First-principles data

Compound & Space group & Case & Theory & Remark & Result & observed \\
\hline
GaGe2Sb & I-42d & at 1.5 GPa & DFT (PBEsol) & - & volume 25.2 Å³/atom & - \\
orthorhombic LiZrNO & Pmmn & - & DFT (PBEsol) & - & lowest optical phonon at the zone centre (negative if imaginary) 124.8 cm⁻¹; mean electronic relative permittivity 6.656; long-wavelength refractive index (mean over directions) 2.580 & - \\
orthorhombic Ti$_{3}$Zn$_{2}$Cd & Cmmm & constrained to the Ti$_{3}$Zn$_{2}$Ga lattice & hybrid DFT (HSE06) & - & magnetic moment 0.46 μB/atom & - \\
monoclinic CaAl$_{2}$O$_{4}$ (monocalcium aluminate) & P2$_{1}$/m & (001) in-plane biaxial strain of +1.6%, no out-of-plane cell relaxation & hybrid DFT (HSE06) & - & lowest optical phonon at the zone centre (negative if imaginary) 137.6 cm⁻¹ & - \\
monoclinic In$_{3}$GaP$_{3}$As & Cm & biaxially strained by -2.4% in the (001) plane & evGW@r2SCAN & - & calculated band gap 1.26 eV & - \\
BaHfP2O8 & C2/m & +1.5% uniaxial strain along [001] & GLLB-SC & - & calculated band gap 8.43 eV & - \\
monoclinic KNaTl$_{2}$I$_{4}$ & P2/m & -1.5% uniaxial strain parallel to [100] & evGW@r2SCAN & - & calculated band gap 4.85 eV & - \\
rhombohedral Zr$_{2}$VGa$_{3}$ & R$\bar{3}$m & - & DFT (r2SCAN) & - & density of states within about 0.2 eV of the Fermi level 0.625 states/eV per atom; spin polarisation near the Fermi level -0.63 %; largest spin moment on one atom 1.290 μB & - \\
Mg3BeS4 & R-3m & - & DFT-LDA & doubtful & hole mass (harmonic mean over directions) 0.543 m_e & - \\
triclinic Bi$_{2}$Sb$_{4}$O$_{8}$Te & P$\bar{1}$ & - & DFT (r2SCAN) & without LO-TO splitting & highest zone-center phonon 694 cm-1 & - \\
tetragonal ordered InP$_{0.2}$As$_{0.8}$ & I$\bar{4}$m2 & - & DFT (PBEsol) & - & volume 27.6 Å³/atom & - \\
orthorhombic TiCu & Cmmm & - & DFT-LDA & - & calculated band gap 0.00 eV & - \\
orthorhombic TiMoSi$_{2}$ & Pmm2 & - & DFT (PBEsol) & - & calculated band gap 0.00 eV & - \\
In2SnS5 & P1 & - & DFT (PBEsol) & - & hole mass (harmonic mean over directions) 0.623 m_e; shear modulus (Hill average) 10.15 GPa; Young's modulus (Hill average) 24.99 GPa; Poisson's ratio (Hill average) 0.231; longitudinal speed of sound in a polycrystal 2.817 km/s & - \\
tetragonal ordered Sn$_{0.8}$Ge$_{0.2}$Te & I4 & - & PET-OMat-S (machine-learned potential) & without LO-TO splitting & highest zone-center phonon 135 cm-1 & - \\
tetragonal CaMgGe & P4/nmm & - & hybrid DFT (HSE06) & - & calculated smallest direct gap 0.555 eV; shear modulus (Hill average) 38.54 GPa; Young's modulus (Hill average) 91.44 GPa; elastic constant C11 110.9 GPa; elastic constant C12 6.87 GPa; elastic constant C13 27.96 GPa & - \\
Cs2K2ZnSb2 & R-3m & - & DFT (r2SCAN) & - & lowest optical phonon at the zone centre (negative if imaginary) 26.90 cm⁻¹ & - \\
Rb2SeI4 & I4/mmm & - & LAK & - & formation energy -1.12 eV/atom & - \\
EuOH & R-3m & -4.5% biaxial strain in the (0001) plane & r2SCANh & - & volume 12.7 Å³/atom & - \\
trigonal PtTeSe & P3m1 & - & DFT (r2SCAN) & - & volume 23.7 Å³/atom & - \\
orthorhombic Zn$_{3}$Se$_{2}$Te & Imm2 & - & SevenNet-l3i5+D3(BJ) (machine-learned potential) & - & formation energy -0.57 eV/atom & - \\
monoclinic TiMoSi$_{4}$ & C2/m & - & WC & - & density of states within about 0.2 eV of the Fermi level 0.331 states/eV per atom & - \\
wurtzite zinc oxide & - & biaxially strained by -0.8% in the (10$\bar{1}$0) plane & DFT (r2SCAN) & - & lattice constant c 5.189 Å; density 5.723 g/cm³; mean distance to the nearest neighbour 1.970 Å; shortest distance from O to its first shell of neighbours 1.970 Å; longest distance from O to its first shell of neighbours 1.979 Å; strain normal to the (10-10) plane 1.012 % & unstrained ZnO (wurtzite, P63mc): a = 3.24, c = 5.196 Å, density 5.7 g/cm³ (300 K) \\
tetragonal ScAlGa & I4/mmm & - & DFT (PBEsol) & - & elastic constant C33 200.4 GPa; elastic constant C44 32.10 GPa; Drude plasma energy (mean over directions) 4.277 eV; Drude plasma energy (in the basal plane) 4.388 eV; Drude plasma energy (along c) 4.044 eV; resistivity times mean free path, ρλ (mean over directions) 14.14 10⁻¹⁶ Ω m² & - \\
antiperovskite tetracobalt nitride & - & - & HSEsol & doubtful: the cells may be in different spin or electronic states, so their differences needn't come from the stated change & largest spin moment on one atom 1.909 μB & Co4N (Pm-3m): ordered moment 1.48 μB (film, for Co, 300 K, XMCD) \\
hexagonal Mg$_{3}$ZnAl$_{3}$Ge$_{2}$ & P$\bar{6}$2m & - & DFT (r2SCAN) & - & volume 17.9 Å³/atom & - \\
monoclinic Sn$_{2}$O$_{3}$ (tin sesquioxide) & C2/m & biaxially strained by -2% in the (001) plane & DFT-LDA & - & energy relative to the unstrained cell 5.542 meV/atom; mean in-plane stress, positive in tension -3.150 GPa & - \\
cubic strontium ferrate(IV) & - & - & LDA (VWN) & - & magnetic moment 0.69 μB/atom & saturation moment per atom 0.7 μB (in a saturating field, 4 K, pulsed-field magnetization along [111]) \\
orthorhombic BiNbO$_{4}$ (bismuth niobate) & Cmc2$_{1}$ & biaxially strained by -1% in the (001) plane & DFT (r2SCAN) & - & mean electronic relative permittivity 5.875; long-wavelength refractive index (mean over directions) 2.424 & - \\
tetragonal RbLiHgSe$_{2}$ & I$\bar{4}$m2 & - & DD-r2SCANH & - & calculated band gap 1.87 eV & - \\
alpha-molybdenum ditelluride & - & -0.5% uniaxial strain parallel to [1$\bar{1}$00] & r2SCAN0 & - & calculated band gap 1.90 eV & unstrained MoTe2 (2H, P63/mmc): band gap 1.0 eV \\
tetragonal Sc$_{2}$SbTe & P4/mmm & - & rSCAN & - & calculated band gap 0.00 eV & - \\